According to r²SCAN, LuInOS (Cmme) has a density of states N(E) averaged over approximately EF ± 0.2 eV of 0.233 states/eV per atom.

According to r2SCAN+rVV10, NiAg₃ (Pmmm) (remark: doubtful: it includes the strain energy of another functional's geometry) has a heat of formation of 0.20 eV atom⁻¹.

According to HISS, VRu₂Zn (Fm3̄m) (under 10 GPa) has a frequency of the lowest Γ-point optical mode (negative values denote imaginary frequencies) of 196.5 cm^-1.

At the evGW0@PBEsol level, ZnAl2Te4 (P-42m) shows a calculated VBM–CBM gap of 2.38 eV.

According to r²SCAN, AgBSe₂ (Cc) (under 4 GPa) (remark: doubtful: this method may have relaxed the cell to another structure than the given one; without LO-TO splitting) has a highest phonon wavenumber at q = 0 (without LO–TO splitting) of 823 cm^-1.

According to r²SCAN, MoTe₂ (Pnnm) (remark: doubtful) has an electron-phonon resistivity at 300 K of 53.6 μΩ cm. Measurements on MoTe2 (1T' monoclinic, P21/m) find a resistivity of 1000 μΩ cm (295 K, four-probe electrical resistivity).

According to DFT-LDA, Tl₃BiSe₃ (R3m) has a calculated lowest direct band-gap energy E_dir of 0.646 eV.

At the DFT-LDA level, TiHg₂Cu₃ (P3̄m1) shows a density of states N(E) averaged over approximately EF ± 0.2 eV of 0.656 states/eV per atom.

According to PET-MAD-S 1.6 (machine-learned potential), Pb3Si3Ge2 (Pmm2) has a heat of formation of 0.29 eV atom⁻¹.

According to GGA-PBEsol, Ba₂TiPbO₆ (Fm3̄m) has a K0 of 148 GPa.

At the r²SCAN level, VPtGa (F4̄3m) shows a frequency of the lowest Γ-point optical mode (negative values denote imaginary frequencies) of 204.8 cm^-1, a mean κ_lat (T = 300 K) of 25.54 W/m·K and an isotropic average of the lattice thermal conductivity tensor at 300 K in the absence of isotopic disorder of 25.88 W/m·K.

At the r²SCAN level, GaNbO₄ (I4̄) shows a G_Hill of 13.97 GPa, a Hill-averaged Young's modulus of 34.85 GPa, a c11 of 47.92 GPa, a c12 of -1.51 GPa and a c13 of 18.23 GPa.

According to Hartree-Fock, K₂Li₄BiAs (Pmm2) has a K0 of 17 GPa.

At the AM05 level, GaAl₄N₂As₃ (I4̄m2) (lattice parameters set to GaAl₄N₂P₃ values) shows a calculated VBM–CBM gap of 0.00 eV.

According to r²SCAN, BaRhGe3 (I4mm) has a density of 7.167 g/cm3, a mean nearest-neighbour distance of 2.673 angstrom, a lattice parameter a of 4.540 angstrom, a c-axis lattice parameter of 10.30 angstrom and an average of the 5 shortest interatomic distances from the Rh site of 2.503 angstrom. Experimentally, BaRhGe3 (I4mm) has a = 4.524, c = 10.274 Å.

According to PBEsol+DMFT, BaPdO3 (P63mc) (-2.4% uniaxial strain along [11-20]) has a largest lasting magnetic moment of any d shell in the paramagnetic regime of 0.006 μ_B and an instantaneous d-shell moment (maximum over sites) of 1.109 μ_B.

At the AM05 level, SrMgO2 (P4/mmm) shows an atomic volume of 13.9 A^3/atom.

According to Stillinger-Weber (force field), CdHgZn₂Te₂Se₂ (Cm) has a polycrystalline shear wave velocity of 1.912 km/s and a Debye temperature from elastic wave velocities of 209.4 K.

According to r²SCAN, Cs₂PdS₂ (Immm) has a hole effective mass (harmonic mean over directions) of 1.251 mₑ.

According to DFT-LDA, CuNi₅B₆ (Cm) (remark: doubtful: it includes the strain energy of another functional's geometry) has a heat of formation of -0.03 eV atom⁻¹.

At the vdW-DF3-opt2 level, LiZrPtIn (F-43m) shows a calculated lowest direct band-gap energy E_dir of 1.539 eV.

At the PET-OMat-S (machine-learned potential) level, CoPdSi₄ (R3̄m) shows an atomic volume of 14.4 A^3/atom.

According to PET-OMat-S (machine-learned potential), HfRu2Ga (P4/mmm) has a c44 of 87.27 GPa, a Voigt-Reuss-Hill Poisson ratio ν_VRH of 0.299, a polycrystalline longitudinal sound velocity of 5.095 km/s, a polycrystalline shear wave velocity of 2.727 km/s and a Debye temperature from elastic wave velocities of 364.5 K.

According to GGA-PBEsol, HfPt₂Ag (I4/mmm) has a c13 of 177.2 GPa, a c33 of 321.8 GPa, a c44 of 114.4 GPa, a Drude ħω_p (rms average over x, y and z) of 4.859 eV, a Drude plasma frequency for light polarized in the basal plane of 4.191 eV and a Drude plasma energy ħω_p along the c axis of 5.976 eV.

According to HSE, Mg₂RhIn₃ (R3̄m) has a density of states N(E) averaged over approximately EF ± 0.4 eV of 0.285 states/eV per atom and a highest Gamma-point phonon wavenumber of the calculated cell of 252.1 cm^-1.

According to HSE06+D3(BJ), PtTa₂S₄Se₂ (C2/m) has a density of states N(E) averaged over approximately EF ± 0.2 eV of 0.123 states/eV per atom.

According to SevenNet-0 (machine-learned potential), Mg₂NiCu₃ (R3̄m) has a heat of formation of -0.18 eV atom⁻¹.

At the GGA-PBEsol level, Cd₅SnS₄Se₂ (P3̄m1) (remark: without LO-TO splitting) shows a highest phonon wavenumber at q = 0 (without LO–TO splitting) of 250 cm^-1.

At the vdW-DF-cx level, GaAl₂P₂Sb (I4̄m2) (-1.2% uniaxial deformation along [001]) shows a calculated VBM–CBM gap of 1.01 eV.

According to TM, MgY₃O (Pm3̄m) has a calculated VBM–CBM gap of 0.00 eV.

At the vdW-DF3-opt1 level, HfTiNbAu (P4mm) shows a heat of formation of -0.29 eV atom⁻¹.

According to DD-r2SCANH, KTlS (P3m1) (lattice parameters set to RbTlS values) has a calculated lowest direct band-gap energy E_dir of 2.783 eV.